Computed values

Within GGA-PBE, Au₃AgS₂ (space group C2/m, no. 12) is found to have an average volume per atom of 23.2 Å^3/atom.
Within PBE+D3(BJ), CdTe5 (space group Pmna) (+1% uniaxial strain along [010]) is found to have an average volume per atom of 30.9 Å^3/atom.
Within GGA-PBEsol, Hg₂SnS₃ (space group Immm, no. 71) is found to have an average volume per atom of 21.2 Å^3/atom.
Experimentally, unstrained SiC (R3m) has a volume of 10.33 Å³/atom (diffraction). 4H-SiC (space group P63mc) (+1% uniaxial strain along [11-20]) was studied in GFN1-xTB (tight binding), where its average volume per atom equals 11.4 Å^3/atom.
Experiment gives unstrained Ga2O3 (C2/m) a volume of 10.44 Å³/atom (273 K, diffraction). Within GGA-PBEsol, β-gallium sesquioxide (biaxially strained by +3% in the (100) plane) is found to have an average volume per atom of 10.8 Å^3/atom.
Within GGA-PBEsol, TiTaN2 (space group P3m1) is found to have an average volume per atom of 12.3 Å^3/atom.
Within GGA-PBEsol, NbTaAl₂O₈ (space group P2, no. 3) is found to have an average volume per atom of 10.0 Å^3/atom.
Cd₃BaO₄ (space group Pm-3m, no. 221) was studied in GGA-PBE, where its average volume per atom equals 16.1 Å^3/atom.
Zr₂PbBaO₆ (space group Pmm2, no. 25) was studied in PW91, where its average volume per atom equals 15.0 Å^3/atom.
When BaTiO3 (R3m) at ambient pressure is measured, the volume is 12.84 Å³/atom (diffraction). rhombohedral barium metatitanate (under an applied pressure of 15 GPa) was studied in rigid-ion Morse (force field), where its average volume per atom equals 11.9 Å^3/atom.
Within PET-OMat-S (machine-learned potential), NiCoFe₂ (space group I-4m2, no. 119) (under uniaxial strain of +2.4% in the [110] direction) is found to have an average volume per atom of 11.4 Å^3/atom.
magnesium metastannate (MgSnO₃) (space group R32, no. 155) (under an applied pressure of 5 GPa) was studied in GGA-PBEsol, where its average volume per atom equals 11.0 Å^3/atom.